First-principles data

HSE06@PBE gives ZrSi5N8 in Pm (on the lattice of GeSi5N8) a calculated direct band gap of 4.527 eV.

HSE06@PBE gives BZO in I4/mcm, #140 (-0.5% uniaxial strain along [001]) a calculated direct band gap of 5.114 eV. As measured, unstrained BaZrO3 (cubic perovskite, Pm-3m) has a smallest direct gap of 4.89 eV (UV-visible transmittance).

PBE+D3 predicts that La2LuAlO6 in C2/m, #12 (-1.6% uniaxial strain along [001]) has a calculated direct band gap of 3.905 eV.

HSE06 hybrid DFT gives Ba2ZrTiO6 in Pmm2, #25 (-0.75% uniaxial strain along [001]) a calculated direct band gap of 4.204 eV.

PBE+D3(BJ) predicts that SnSiO4 in Cc, #9 (-1% uniaxial strain along [100]) has a calculated direct band gap of 2.891 eV.

HSE06@PBE predicts that wurtzite cadmium(II) sulfide in P6_3mc, #186 (-2.4% biaxial strain in the (0001) plane, other dimensions held) has a calculated direct band gap of 2.064 eV. Experimentally, unstrained CdS (P63mc) has a band gap of 2.4 eV (bulk).

DFT (PBEsol) gives LiAg7O4 in C2/m, #12 a calculated direct band gap of 0.512 eV.

DFT (PBE) predicts that Cu2O in Pn-3m has a calculated direct band gap of 0.512 eV. In the lab, it shows a band gap of 2.0 eV (cuprite).

r²SCAN+rVV10 gives mercury(II) sulfate in F-43m, #216 a calculated direct band gap of 2.533 eV.

r2SCAN meta-GGA gives cesium strontium chloride in Cm, #8 (+1.5% uniaxial strain along [100], other dimensions held) a calculated direct band gap of 5.885 eV.

DFT-LDA predicts that dibarium stannate in I4/mmm, #139 has a calculated direct band gap of 2.641 eV.

DFT (PBEsol) gives SrSnHf2O6 in P4/mmm, #123 a calculated direct band gap of 3.022 eV.